- CoRuBe6 (space group #123): DFT (r2SCAN) theoretical energy gap 0.00 eV
- BeP3 (space group #122): DFT (r2SCAN) calculated density 2.63 g/cm³, energy relative to competing phases 262 meV/atom, cohesive energy 3.53 eV/atom, DOS(E_F) 0.55 per eV per atom
- LiMgGeSe3 (space group #162): HSEsol ΔE_f -1.01 eV/atom
- CoReO4 (space group #71): r²SCAN+U+rVV10 cell volume per atom 10.6 Å^3/atom
- Na2MgC4 (space group #134): DFT (r2SCAN) calculated density 1.47 g/cm³, energy relative to competing phases 170 meV/atom, cohesive energy 4.73 eV/atom
- GdFe4Ga2Al6 (space group #71): DFT (PBE) magnetic moment per atom 0.10 μ_B/atom
- AgZnF5 (space group #2): DFT (r2SCAN) cell volume per atom 13.7 Å^3/atom
- Na4GeS4 (space group #114): DFT (r2SCAN) cell volume per atom 22.6 Å^3/atom
- Li2GeO3 (space group #14): DFT (r2SCAN) ΔE_f -2.11 eV/atom
- Lu2B3 (space group R-3m): DFT (r2SCAN) calculated density 9.89 g/cm³, energy relative to competing phases 26 meV/atom, cohesive energy 6.11 eV/atom, DOS(E_F) 0.50 per eV per atom
- La2VTe4 (space group #55): DFT (PBE) magnetic moment per atom 0.00 μ_B/atom
- GdCoSi (space group #129): DFT (r2SCAN) cell volume per atom 17.5 Å^3/atom
- MnTi2O5 (space group Cmcm): DFT (PBE) magnetic moment per atom 0.00 μ_B/atom
- NbSe2 (space group #187): vdW-DF-cx ΔE_f -0.88 eV/atom
- TlVI3 (space group #194): r²SCAN+rVV10 magnetic moment per atom 0.00 μ_B/atom
- Ti2Ni5Pt (space group #63): DFT (r2SCAN) ΔE_f -0.56 eV/atom
- KCaI3 (space group #63): DFT (PBE) ΔE_f -1.58 eV/atom
- Cr2O5 (space group Pmmn), bands: r2scan: constrained RPA (on r²SCAN's bands without spin) on-site Coulomb repulsion U in the frontier d bands from constrained RPA 2.5 eV, U_cRPA/W for the frontier d states 1.49
- Cs2AgPtCl5 (space group P4/mmm): DFT (r2SCAN) ΔE_f -1.41 eV/atom
- orthorhombic antiperovskite Ba3SiO: r²SCAN+rVV10 cell volume per atom 30.4 Å^3/atom
- MnFe3Ge2 (space group #164): r²SCAN+rVV10 cell volume per atom 12.2 Å^3/atom
- K2CuMnF6 (space group #139): r²SCAN+U theoretical energy gap 0.35 eV
- CsPF6 (space group #166): r²SCAN0 theoretical minimum vertical gap between the valence and conduction bands 11.48 eV, calculated density 3.44 g/cm³, energy relative to competing phases -245 meV/atom
- VOF3 (space group #25): r²SCAN+D4 cell volume per atom 19.8 Å^3/atom [experiment: VOF3 (P21/c): volume 13.02 Å³/atom (183 K, diffraction)]